Calculated properties

crystal, symmetry, case, functional, average volume per atom [Å3/atom], experiment
titanium aluminide (TiAl), P-6m2, biaxially strained by +1.6% in the (11-20) plane, EAM (force field), 18.0, -
Cu2GaAlO4, P-3m1, -, SevenNet-0+D3(BJ) (machine-learned potential), 10.5, -
GaAlIn6P8, Amm2, -, DFT-PBE, 20.5, -
Cr2MoGe6, C222, -, SevenNet-l3i5 (machine-learned potential), 14.8, -
AlZr, P4/mmm, uniaxial strain ε = -0.8% along [001], EAM (force field), 20.9, -
ZrCo3B2, P6/mmm, -, DFT-PBEsol, 10.0, volume = 10.39 Å³/atom (diffraction)
NiCoHfY, Pmc21, -, SevenNet-0 (machine-learned potential), 17.9, -
ReW, Cmmm, biaxially strained by -1% in the (100) plane, EAM (force field), 14.7, -